PBEsol gives Mo1 Pt3 [I4/mmm] a heat of formation of -0.29 eV per atom. PBEsol gives La6 Pt1 Zn5 [Cmmm] a Debye temperature from elastic constants of 199.5 K. r2SCAN+SOC predicts that S1 Sc6 Te4 [C2/m] has a heat of formation of -1.26 eV per atom. PBEsol+DMFT gives a (0001) surface slab of Co1 Rh2 (t_film ≈ 13 Å, surface ∥ parent {111}_cubic, outermost Rh → Ir) a largest screened d-shell local moment in the paramagnetic phase of 0.884 μB, a largest instantaneous d-shell moment m_inst of 1.674 μB and a QP mass enhancement of 1.815. PBEsol gives the (11-20) surface plane of Au1 Cu1 Sn2 [R-3] (11.0 Å slab) a work function Φ of 4.38 eV. MACE-MPA-0 (machine-learned potential) gives O8 Pb1 Sn3 [Pm] (remark: doubtful: it relaxed to a cell whose proportions differ from the given one's by over 8%) a compression modulus of 57 GPa. r2SCAN gives a Rh dopant on a Co site (Rh_Co) in a sheet of Al1 Cl6 Co1 (sublattice concentration 1/4) an ionization potential of 7.35 eV. r2SCAN predicts that the (110) surface plane of As3 Ga1 In2 [C222_1] (11.3 Å slab) has an electron affinity (EA) of 3.83 eV. r2SCAN+SOC predicts that the (110) surface plane of Ag1 Hf1 Zr1 [I4mm] (9.0 Å slab) (remark: doubtful: it includes the strain energy of another functional's geometry) has a surface formation energy of 1.94 J m⁻². PBEsol gives a (100) surface slab of Fe1 Pt8 (≈8-Å-thick layer, film plane {110} in the underlying cubic frame) a computed band gap of 0.00 eV. HSE06 gives F1 I1 Rb1 [I4/mmm] a computed band gap of 2.44 eV. r2SCAN gives a neutral K vacancy in K2TiRuO6 [Fm-3m] (40-atom cell, from the pure elements) a ΔEf of 4.23 eV. r2SCAN-L predicts that Hg substituting for Ga in Ga2MnWO8 [Cmmm] (1 in 8) (remark: doubtful) has a net spin magnetic moment per cell of 11 μB. r2SCAN gives the (110) surface plane of Hf3 Mn2 Pd1 [P4/mmm] (9.0 Å slab) a nearest-neighbor distance averaged over all atoms of 2.711 Å, a distance between the top and bottom atomic planes of the slab of 7.680 Å and a minimum atomic pair distance r_min of 2.670 Å. PBEsol gives O3 Pd1 Sr2 [Immm] an atomic volume of 14.8 Å^3/atom. When it is measured, the volume is 15.05 Å³/atom (diffraction). HSE06 gives Gd3 O6 Y1 [R-3] a computed largest spacing between adjacent energy levels near the Fermi level of 5.458 eV, a computed E_gap (HOMO-LUMO) of 5.458 eV and a largest single-site spin moment (m_max) of 6.921 μB. HSE06 predicts that a Gd dopant on a La site (Gd_La) in Al1 Ba1 La1 S4 [P2_1/m] (sublattice concentration 1/4) has a computed largest spacing between adjacent energy levels near the Fermi level of 2.674 eV, a computed E_gap (HOMO-LUMO) of 2.674 eV, a net spin magnetic moment per cell of 7 μB and a largest single-site spin moment (m_max) of 7.026 μB. PBEsol gives a neutral Ti vacancy (V_Ti) in Mn4 Ti1 W1 [F-43m] (24 atoms/cell) an electronic density of states near the Fermi level (within about 0.4 eV) of 1.357 states/eV per atom. optB88-vdW gives a Ge dopant on a Pt site (Ge_Pt) in In3 Pt2 [P-3m1] (sublattice concentration 1/12) (remark: doubtful: it includes the strain energy of another functional's geometry) a substitutional energy of 2.32 eV. r2SCAN-L predicts that Y substituting for Sc in ScS [P63/mmc] (1 in 18) (remark: doubtful: it includes the strain energy of another functional's geometry) has a substitutional energy of 0.06 eV. r2SCAN-L gives Hf substituting for Nb (8-fold site) in Nb5Si3 [P63/mcm] (5% Hf) an electronic density of states near the Fermi level (within about 0.4 eV) of 0.731 states/eV per atom. HSE06 predicts that the neutral Pt self-interstitial (Pt_i) in Ca4 Pt3 [R-3m] (28 atoms/cell) has an electronic density of states near the Fermi level (within about 0.4 eV) of 0.264 states/eV per atom. BLYP predicts that the (10-11) surface plane of Fe3 Ga2 [R-3m] (13.5 Å slab) has a work function Φ of 3.79 eV. rev-vdW-DF2 gives the (10-10) surface plane of In3 Pd1 Rh2 Y3 [P-62m] (19.4 Å slab) (remark: doubtful: it includes the strain energy of another functional's geometry) a surface formation energy of 1.43 J m⁻².